[HSE06 hybrid DFT] In3Al2AsSb4 (C2), V(Sb)^0 center (next to 2 Al and 2 In), supercell size: 30 atoms: calculated widest gap near the Fermi level = 0.577 eV, calculated gap between filled and empty levels = 0.000 eV
[MS0] Na2LaTlI6 (R3): calculated widest gap near the Fermi level = 3.335 eV, calculated gap between filled and empty levels = 3.335 eV
[HISS] Ga3AlP2As2 (P-4m2): calculated widest gap near the Fermi level = 2.321 eV, calculated gap between filled and empty levels = 2.321 eV
[mBEEF] Ba2ZrTiN4 (P4mm), O substituting for N (next to 1 Zr), 1 in 16 (remark: doubtful): calculated widest gap near the Fermi level = 1.328 eV
[HSE06 hybrid DFT] Li2B2S5 (Cmcm): calculated widest gap near the Fermi level = 3.355 eV, calculated gap between filled and empty levels = 3.355 eV
[r2SCAN meta-GGA] Pb4Cd3S5Te2 (Cm), Cl(S) center (site 2 of 5), 10% Cl substitution: calculated widest gap near the Fermi level = 0.921 eV, calculated gap between filled and empty levels = 0.000 eV
[LC-ωPBE] CaLaAuSn (F-43m) (remark: doubtful): calculated widest gap near the Fermi level = 3.397 eV, calculated gap between filled and empty levels = 3.397 eV
[WC] ScIn2GaN4 (R3m): calculated widest gap near the Fermi level = 1.209 eV, calculated gap between filled and empty levels = 1.209 eV
[r2SCAN+rVV10] InGa4Al3Se8 (P3m1): calculated widest gap near the Fermi level = 1.364 eV, calculated gap between filled and empty levels = 1.364 eV
[r2SCAN meta-GGA] MgCd7SSe7 (P3m1): calculated widest gap near the Fermi level = 1.234 eV, calculated gap between filled and empty levels = 1.234 eV
[HSE06 hybrid DFT] CdZn5O6 (C222), F(O) center (next to 1 Cd and 3 Zn), site fraction 1/12: calculated widest gap near the Fermi level = 1.677 eV, calculated gap between filled and empty levels = 0.000 eV
[r2SCAN meta-GGA] La2CuSbS5 (Ima2), P substituting for Sb, 1 in 4: calculated widest gap near the Fermi level = 1.730 eV, calculated gap between filled and empty levels = 1.730 eV [lab value: undoped La2CuSbS5 (Ima2): band gap 2.06 eV]
[DFT-LDA] YInO3 (P63cm), S substituting for O (site 3 of 4), 1 in 18: calculated widest gap near the Fermi level = 1.726 eV, calculated gap between filled and empty levels = 1.726 eV [lab value: undoped YInO3 (P63cm): band gap 3.8 eV (powder, diffuse reflectance edge)]
[DFT (PBEsol)] orthorhombic Ca3Mn2O7 (Cmc21), Al(Mn) center, 25% Al substitution (remark: not the ground state): calculated widest gap near the Fermi level = 0.242 eV, calculated gap between filled and empty levels = 0.000 eV [lab value: undoped Ca3Mn2O7 (Cmc21): band gap 1.29 eV (polycrystal, 295 K, diffuse reflectance)]
[BLYP] In2GaAl5N8 (Cm), Ga(In)^0 center (site 1 of 2), supercell size: 32 atoms: calculated widest gap near the Fermi level = 2.243 eV, calculated gap between filled and empty levels = 2.243 eV
[GW (G₀W₀@r2SCAN)] NaBa4B3N6 (Im-3m), P substituting for N, 1 in 12: calculated widest gap near the Fermi level = 3.294 eV, calculated gap between filled and empty levels = 3.294 eV
[DFT-LDA] In2GaAlN4 (P-42m): calculated widest gap near the Fermi level = 0.806 eV, calculated gap between filled and empty levels = 0.806 eV
[GAM] Ba2HgS3 (Pnma), Sb(S) center (site 1 of 3), site fraction 1/24 (remark: doubtful): calculated widest gap near the Fermi level = 0.796 eV
[HSE06 hybrid DFT] Al3P2Sb (I-4m2), Hg(Al) center (next to 2 P and 2 Sb), site fraction 1/15: calculated widest gap near the Fermi level = 0.872 eV, calculated gap between filled and empty levels = 0.000 eV
[HSE06 hybrid DFT] MgCN2 (I-42d), B(C) center, site fraction 1/8: calculated widest gap near the Fermi level = 3.590 eV, calculated gap between filled and empty levels = 1.575 eV, net spin moment of the cell = 1 μB, largest spin moment on one atom = 0.274 μB
[DD-RSH-CAM] Ta2O5 (Cmmm): calculated widest gap near the Fermi level = 4.731 eV, calculated gap between filled and empty levels = 4.731 eV [lab value: Ta2O5 (phase not stated): band gap 4.0 eV (n-type)]
[MGGAC] ordered W0.5Mo0.5S2 (P-6m2), H(i)^0 center, supercell size: 24 atoms: calculated widest gap near the Fermi level = 0.571 eV, calculated gap between filled and empty levels = 0.000 eV [lab value: undoped W0.5Mo0.5S2 (alloy, P63/mmc): band gap 1.4 eV (photoluminescence at ambient conditions)]
[DFT (PBEsol)] CsYbI3 (Pnma), Br substituting for I (4-fold site), 1 in 24: calculated widest gap near the Fermi level = 0.974 eV, calculated gap between filled and empty levels = 0.974 eV
[r2SCAN+D4] Ag2O3 (Fdd2), Se substituting for Ag, 8.33% Se: calculated widest gap near the Fermi level = 0.387 eV, calculated gap between filled and empty levels = 0.000 eV